Benchmark for L21 GdAg2In

### Volume
| source | value | notes |
|---|---|---|
| PBE | 22.03 Å³/atom | calculated |
| PET-OMat-S (machine-learned potential) | 21.88 Å³/atom | calculated |
| PBEsol | 20.72 Å³/atom | calculated |
| r²SCAN | 21.39 Å³/atom | calculated |
| measured | 21.12 Å³/atom | diffraction |

### Lattice constant a
| source | value | notes |
|---|---|---|
| PBEsol | 6.921 Å | calculated |
| measured | 6.965 Å | - |